orthorhombic gold tin arsenide Au14SnAs (#38) / r2SCAN meta-GGA / Au 5d PDOS per atom integrated over occupied states: 9.7 / normalized first moment of the occupied Au 5d projected density of states about EF: -4.35 eV / Sn 5s PDOS per atom integrated over occupied states: 1.6 / normalized first moment of the occupied Sn 5s projected density of states about EF: -7.39 eV / Sn 5p PDOS per atom integrated over occupied states: 2.7 / normalized first moment of the occupied Sn 5p projected density of states about EF: -4.54 eV
tetragonal lanthanum tungsten nitride LaWN3 (#99) / HSE06 hybrid DFT / theoretical bandgap energy: 0.07 eV; vs lab value: LaWN3 (R3c): band gap = 1.2 eV (powder)
Rb2AgF3 (C2/c) / r2SCAN meta-GGA / nearest-neighbour Ag–F distance: 2.13 Å / nearest-neighbour Rb–F distance: 2.74 Å
SrPtBi2 (Cmmm) / r2SCAN+rVV10 / mean Sr Bader volume: 20.8 Å³ / mean Pt Bader volume: 29.0 Å³ / mean Bi Bader volume: 33.6 Å³